Calculated properties

B2Te5 (I4/m); DFT (PBEsol) (remark: without LO-TO splitting); top zone-centre optical mode 633 cm-1
orthorhombic CoNiCu2 (Imm2); EAM (force field) (remark: without LO-TO splitting); top zone-centre optical mode 298 cm-1
willemite-II Si3N4; DFT (PBE) (remark: without LO-TO splitting); top zone-centre optical mode 907 cm-1; vs observed: Si3N4 (beta, P63/m): highest zone-centre phonon 1045 cm⁻¹ (ceramic, 300 K, micro-Raman)
trigonal CaAl2Si2 (P-3m1); SevenNet-0 (machine-learned potential) (remark: without LO-TO splitting); top zone-centre optical mode 345 cm-1
RbWO3 (Pm-3m); DFT (PBEsol) (remark: without LO-TO splitting); top zone-centre optical mode 565 cm-1
orthorhombic NaLaTi2O6 (Pmm2); MACE-MPA-0 (machine-learned potential) (remark: without LO-TO splitting); top zone-centre optical mode 782 cm-1
Hf2TiSe6 (P-3m1); PBE+D3(BJ) (remark: without LO-TO splitting); top zone-centre optical mode 279 cm-1
monoclinic Al2GeSiO7 (Cm); DFT (PBEsol) (remark: without LO-TO splitting); top zone-centre optical mode 1096 cm-1